| crystal | symmetry | theory | result | measured |
|---|---|---|---|---|
| Co (cobalt metal) | Fm-3m | PBE | elastic modulus C12 180.3 GPa; elastic modulus C44 140.6 GPa; highest spin moment of any atom 1.688 μB | C12 160 GPa (298 K), C44 92 GPa (298 K); Co (cubic close-packed (fcc), nanocrystalline, Fm-3m): ordered moment 1.8 μB (film, 21.6 nm, for Co, 300 K, SQUID magnetometry) |
| Ni | Fm-3m | PBEsol | elastic modulus C12 183.6 GPa; elastic modulus C44 148.2 GPa; highest spin moment of any atom 0.605 μB; ν_H 0.296; polycrystalline P-wave velocity 6.287 km/s; isotropic aggregate V_S 3.383 km/s | C12 147 GPa (fcc, single crystal), C44 124 GPa (fcc, single crystal), ordered moment 0.6 μB (fcc, for Ni, 0 K, neutron diffraction), Poisson's ratio 0.31 (fcc, 298 K), longitudinal speed of sound 6.04 km/s (polycrystal, 295 K), transverse speed of sound 3.15 km/s |